First-principles data

LaFe2Ge (lanthanum iron germanide) in P63/mmc, No. 194
functional: PET-OMat-S (machine-learned potential)
remark: without LO-TO splitting
ω_max(Γ): 288 cm^-1

Na2ZnSnSe4 (sodium zinc tin selenide) in I-42m, No. 121, external pressure of 4 GPa
functional: revTPSS
volume per atom: 21.2 Å³/atom

Fe-Pt compound Fe3Pt in P2/m, No. 10
functional: HSE12s
net spin moment: 2.48 Bohr magnetons per atom
experiment: Fe0.75Pt0.25 (Pm-3m): saturation moment per atom = 2.15 μB

Mo-Au compound MoAu in Pm-3m, No. 221
functional: EAM (force field)
volume per atom: 16.6 Å³/atom